Computed values

According to DFT (r2SCAN), InGaAl2O6 (indium gallium aluminum oxide) (R3) has a mean electron mass of 0.32 m_e.

At the DFT-PBE level, Fe13Mn3 (P4/mmm) shows an energy of formation of 0.0 eV/atom.

At the rev-vdW-DF2+U level, CdMnSe2 (Cm) shows a net moment of 0.0 μB/atom.

At the DFT-PBEsol level, In2GaP3 (indium gallium phosphide) (Imm2) shows a lowest optical phonon at the zone centre (negative if imaginary) of 66.12 cm⁻¹.

According to DFT-PBE, GaBP2 (P3m1) (+1% uniaxial strain along [0001]) has a mean transverse strain of -0.133 %.

At the DFT-PBE level, BaCaHf2O6 (Fm-3m) shows a theoretical band gap of 3.7 eV.

At the PET-OMat-S (machine-learned potential) level, intermetallic Ta2W3 (C2/m) shows a volume of 17 Å³/atom.

According to DFT-PBE, ReTeMoO9 (Amm2) has an energy of formation of -1.4 eV/atom.

According to DFT-PBE, intermetallic La2Fe2In (P4/mbm) has a net moment of 0.7 μB/atom.

According to mBJ, WMoS4 (tungsten molybdenum sulfide) (P-6m2) (-1.5% (0001) biaxial strain) has a theoretical band gap of 1.1 eV. Experimentally, unstrained WMoS4 (alloy, P63/mmc) has a band gap of 1.4 eV (photoluminescence at ambient conditions).

According to MACE-MPA-0 (machine-learned potential), FeSn2 (iron distannide) (P4/mmm) has a shear modulus (Hill average) of 26.03 GPa, a Young's modulus (Hill average) of 66.92 GPa, an elastic constant C11 of 96.50 GPa, an elastic constant C12 of 39.54 GPa, an elastic constant C13 of 15.85 GPa and an elastic constant C33 of 132.7 GPa.

At the rev-vdW-DF2 level, CuFeOTe (P4/nmm) (+2.4% biaxial strain in the (001) plane, other dimensions held) shows a theoretical band gap of 0.0 eV.